DFT results

r2SCAN run on PdV3 in P4/nmm, tetragonal finished: density = 7.77 g/cm³, decomposition energy ΔE_d (compound minus competing phases) = 6 meV per atom, cohesive energy = 4.69 eV per atom, DOS at E_F = 0.88 per eV per atom
r2SCAN run on Mo15O56PTcZn7 in P1, triclinic (remark: the magnetic order is undecided) finished: magnetization M = 0.05 μB/atom
r2SCAN run on LiS8Ti4 (100) surface in F-43m, cubic finished: work function Φ = 5.32 eV
PBEsol run on CaTi2Nb4N10 in Cm, compare: mixture finished: V_PBEsol = 11.93 Å³ per atom, formation energy calculated with the PBEsol functional = -1.183 eV per atom
r2SCAN run on K17CuC18O18N18 in C2, (100) surface finished: surface energy = 0.59 J/m^2
r2SCAN run on IrZr (111) surface in Cmcm, orthorhombic finished: work function Φ = 4.17 eV
r2SCAN run on CaPd3Se4 in Pm-3n, cubic finished: enthalpy of formation = -0.81 eV per atom
G0W0@r²SCAN (with r²SCAN's spin-orbit coupling added) run on AlAs2GaSe4Zn4 in Pmm2, orthorhombic finished: smallest direct bandgap in single-shot GW (G₀W₀) with spin–orbit effects = 2.32 eV, calculated energy difference between the lowest direct and fundamental quasiparticle gaps (G₀W₀ including spin–orbit coupling) = 0.00 eV
r2SCAN run on AsZr3 (041) surface in Cmcm, orthorhombic finished: work function Φ = 3.44 eV
r2SCAN run on Fe2OsAlGe2 in I4mm finished: largest atomic magnetic moment = 2.60 μ_B, magnetization = 0.00 T, abs(P(E_F)) = 0.00 %, energy by which FM order is favored over the best competing order = -4 meV per magnetic atom
r²SCAN+U run on AgMo2O7 in P21, monoclinic finished: bulk modulus B_0 = 42 GPa
r2SCAN run on CsSiTe2 in C2/m, monoclinic finished: magnetization M = 0.00 μB/atom
r2SCAN run on BaCa3O16Te4 in P2, monoclinic finished: enthalpy of formation = -1.94 eV per atom
r2SCAN run on Co15RuAl15B in Cm finished: average volume per atom = 11.2 Å³ per atom
r2SCAN run on B4Er3Rh in P-6m2, hexagonal finished: enthalpy of formation = -0.66 eV per atom
r2SCAN run on Al8Mo11N24Re in C2, monoclinic finished: magnetization M = 0.00 μB/atom
r2SCAN run on CsHf4O7N in C2/c finished: ⟨γ⟩_Wulff = 0.49 J/m^2, Wulff area ratio A_{hkl}/A_total for the dominant form = 64 %, ECS flatness = 3.55, elongation of the equilibrium crystal habit = 1.79, sphericity of the equilibrium crystal shape = 0.63, energy of formation of a 5 nm nanocrystal = -3.153 eV per atom
r2SCAN run on Ir2W in Pbcm, orthorhombic finished: modulus of rigidity = 190 GPa, Young's modulus of elasticity = 486 GPa
r2SCAN run on NaS3Th2 (0001) surface in P63/mmc, hexagonal, a different cut finished: surface energy = 0.62 J/m^2
r2SCAN run on BePdSe2 in P42/mmc, (114) surface finished: VBM depth below vacuum = 5.88 eV
r2SCAN run on B2GeO4 in Ama2, orthorhombic finished: enthalpy of formation = -2.08 eV per atom
r2SCAN run on Ni3Al2Si3 in R-3m, (10-14) surface, no spin finished: work function Φ = 4.49 eV
HSE06 run on LuAG (lutetium aluminium garnet) finished: calculated minimum direct band gap = 6.65 eV, calculated band gap in the presence of spin-orbit coupling = 6.62 eV, density = 6.70 g/cm³, decomposition energy ΔE_d (compound minus competing phases) = -27 meV per atom [lab value: optical gap = 7.28 eV (8 K, host exciton peak), band gap = 7.0 eV (garnet), density = 6.67 g/cm³ (garnet)]
r2SCAN run on tetragonal lithium metaborate finished: density = 2.90 g/cm³, decomposition energy ΔE_d (compound minus competing phases) = -25 meV per atom, cohesive energy = 5.92 eV per atom [lab value: LiBO2 (phase not stated): density = 2.18 g/cm³ (298 K, monoclinic)]